Simulation summary

## CaTa2O6 [Pnma]
LDA results
remark: of the electrons alone, at long wavelengths
RI: 2.25
refractive index anisotropy (Δn): 0.203

## chalcocyanite (CuSO₄)
MACE-MPA-0 (a learned potential that was trained on PBE), at its own relaxed structure and not DFT's results
average volume per atom: 12.2 Å3/atom
measured: volume = 11.36 Å³/atom (diffraction)

## monoclinic LaVO₄
vdW-DF-cx results
remark: without LO-TO splitting
highest optical phonon frequency at Γ: 881 cm⁻¹
measured: highest zone-centre phonon = 881 cm⁻¹ (monazite, infrared)

## skutterudite CeRu₄Sb₁₂
B3LYP results
average volume per atom: 24.8 Å3/atom

## tetragonal KHF₂
r2SCAN+rVV10 results
remark: without LO-TO splitting
highest optical phonon frequency at Γ: 1377 cm⁻¹
measured: highest zone-centre phonon = 1450 cm⁻¹ (infrared absorption between 90 and 293 K)

## Tl2O3 [Ia-3]
RPBE results
calculated band gap: 0.00 eV
measured: optical gap = 1.6 eV

## AlB2-type MgB₂, r2SCAN-optimized structure
RPA results
incompressibility: 146 GPa
measured: bulk modulus = 143.9 GPa (ceramic, resonant ultrasound spectroscopy)

## corundum-type Mg4Ta2O9 [P-3c1]
RPBE results
unit cell dimension a: 5.255 Å
c: 14.316 Å
measured: a = 5.17, c = 14.143 Å (Nb2Mn4O9 type)